DFT results

[r2SCAN] Nb3 Se2 (#166): volume per atom = 19 Å³/atom
[rSCAN] Hf3 Sb1 (#221): volume per atom = 21 Å³/atom
[HSE06+D3] Br2 Cl1 Y1 (#12): volume per atom = 35 Å³/atom
[r2SCAN] Ag1 F6 Sb1 (#148), 6 GPa: volume per atom = 13 Å³/atom [experiment: Ag1 F6 Sb1 (Ia-3) at ambient pressure: volume = 14.70 Å³/atom (diffraction)]